Calculated properties

With DFT (r2SCAN), we obtain for Bi$_2$Pd$_4$ZrCa (R-3m, #166) (at 8 GPa) a mean density of states in a window of roughly ±0.2 eV centred on E$_F$ of 0.241 states/eV per atom.

With DFT-PBEsol, we obtain for Al$_2$B$_2$N$_3$Sb (Amm2, #38) (at 4 GPa) a mean density of states in a window of roughly ±0.2 eV centred on E$_F$ of 0.162 states/eV per atom.

Calculations on Ge2SbGaTe5 (P3m1) (+2.4% biaxial strain in the (0001) plane) with LDA (VWN) (remark: doubtful: the k-mesh, or the interpolation on it, may be too coarse) yield a mean density of states in a window of roughly ±0.2 eV centred on E$_F$ of 0.241 states/eV per atom.

Calculations on WZrSnSe$_6$ (P3m1, #156) (at 6 GPa) with WC yield a mean density of states in a window of roughly ±0.2 eV centred on E$_F$ of 0.251 states/eV per atom.

With DFT-PBE, we obtain for a two-dimensional crystal of CuS a mean density of states in a window of roughly ±0.2 eV centred on E$_F$ of 1.088 states/eV per atom.

With TPSS, we obtain for L12 Au$_3$Pd (remark: doubtful) a mean density of states in a window of roughly ±0.2 eV centred on E$_F$ of 0.307 states/eV per atom.

Calculations on MnFeNi6 (P4/mmm) with RPBE yield a mean density of states in a window of roughly ±0.2 eV centred on E$_F$ of 0.674 states/eV per atom, a spin polarization ratio near the Fermi energy of -43.18 % and a highest spin magnetic moment among all atomic sites of 3.456 Bohr magnetons.

With DFT-PBE, we obtain for AuSbO2 (R-3m) (on the lattice of AuAlO2) a mean density of states in a window of roughly ±0.2 eV centred on E$_F$ of 0.443 states/eV per atom and a mean magnitude of the group velocity on the Fermi surface of 4.637 10⁵ m/s.

Calculations on ZrGeSi (C2/c) (-1.2% uniaxial strain along [001]) with DFT-PBE yield a mean density of states in a window of roughly ±0.2 eV centred on E$_F$ of 0.316 states/eV per atom.

With DFT-PBE, we obtain for Nb$_2$BiKO$_6$ (P4/mmm, #123) (at 5 GPa) a mean density of states in a window of roughly ±0.2 eV centred on E$_F$ of 0.416 states/eV per atom.

Calculations on rock-salt ZnTe (Fm-3m, #225) with DFT (r2SCAN) yield a mean density of states in a window of roughly ±0.2 eV centred on E$_F$ of 0.431 states/eV per atom and a mean magnitude of the group velocity on the Fermi surface of 6.223 10⁵ m/s.

Calculations on Rh$_2$WTi (P4/mmm, #123) with DFT-PBEsol yield a mean density of states in a window of roughly ±0.2 eV centred on E$_F$ of 0.887 states/eV per atom and a mean magnitude of the group velocity on the Fermi surface of 4.111 10⁵ m/s.

With rVV10, we obtain for a sheet of PtMoSeTe3 a mean density of states in a window of roughly ±0.2 eV centred on E$_F$ of 0.715 states/eV per atom.

With DFT-PBEsol, we obtain for Mn3Fe3Ni4 (P4/mmm) (+2.4% uniaxial strain along [110]) (remark: doubtful) a mean density of states in a window of roughly ±0.2 eV centred on E$_F$ of 1.178 states/eV per atom, a spin polarization ratio near the Fermi energy of 32.17 %, a highest spin magnetic moment among all atomic sites of 2.489 Bohr magnetons, an elastic strain energy of 3.472 meV atom⁻¹ and an applied uniaxial stress (σ > 0 for tension) of 4.374 GPa.

Calculations on ordered Zr$_{0.25}$Ti$_{0.75}$Si (Pm, #6) (at 8 GPa) with MS2 yield a mean density of states in a window of roughly ±0.2 eV centred on E$_F$ of 0.262 states/eV per atom.

Calculations on NbSe$_2$ (R3m, #160) (at 8 GPa) with PBE+D3(BJ) yield a mean density of states in a window of roughly ±0.2 eV centred on E$_F$ of 0.781 states/eV per atom and a mean magnitude of the group velocity on the Fermi surface of 2.832 10⁵ m/s.

Calculations on GaInNAs (R3m, #160) with WC yield a mean density of states in a window of roughly ±0.2 eV centred on E$_F$ of 0.099 states/eV per atom.

Calculations on CuO (P42/mmc) (+2% uniaxial strain along [110], other dimensions held) with AM05 yield a mean density of states in a window of roughly ±0.2 eV centred on E$_F$ of 0.547 states/eV per atom, a mean magnitude of the group velocity on the Fermi surface of 3.034 10⁵ m/s, an elastic strain energy of 1.794 meV atom⁻¹ and an applied uniaxial stress (σ > 0 for tension) of 2.695 GPa.

With DFT-PBE, we obtain for GaZn$_6$Sb (P-6m2, #187) a mean density of states in a window of roughly ±0.2 eV centred on E$_F$ of 0.374 states/eV per atom.

With WC, we obtain for ZrBaCs$_2$S$_4$ (P-3m1, #164) a mean density of states in a window of roughly ±0.2 eV centred on E$_F$ of 1.027 states/eV per atom.

Calculations on Pt$_2$LaKSb$_2$ (Pmm2, #25) (-1.5% (001) biaxial strain) with LAK yield a mean density of states in a window of roughly ±0.2 eV centred on E$_F$ of 0.512 states/eV per atom.

In the lab, unstrained FeNi (alloy, Fm-3m) shows an ordered moment of 2.6 μB (for Fe, neutron diffuse scattering). Calculations on L10 FeNi (-0.5% (001) biaxial strain) with DFT-PBEsol yield a mean density of states in a window of roughly ±0.2 eV centred on E$_F$ of 0.638 states/eV per atom, a mean magnitude of the group velocity on the Fermi surface of 4.563 10⁵ m/s, a spin polarization ratio near the Fermi energy of -29.03 %, a highest spin magnetic moment among all atomic sites of 2.517 Bohr magnetons, an elastic strain energy of 0.586 meV atom⁻¹ and a mean biaxial stress (tension positive) of -1.516 GPa.

With DFT-PBE, we obtain for γ′-Co$_3$Ta a mean density of states in a window of roughly ±0.2 eV centred on E$_F$ of 1.002 states/eV per atom, a mean magnitude of the group velocity on the Fermi surface of 2.495 10⁵ m/s, a polycrystalline shear modulus in the Voigt-Reuss-Hill approximation of 138.1 GPa, a polycrystalline Young's modulus (Hill) of 349.3 GPa, a second-order elastic constant C$_{11}$ of 377.3 GPa and a second-order elastic constant C$_{12}$ of 182.7 GPa.

Calculations on NiS (Fm-3m, #225) with LDA (VWN) yield a mean density of states in a window of roughly ±0.2 eV centred on E$_F$ of 0.657 states/eV per atom and a mean magnitude of the group velocity on the Fermi surface of 7.076 10⁵ m/s.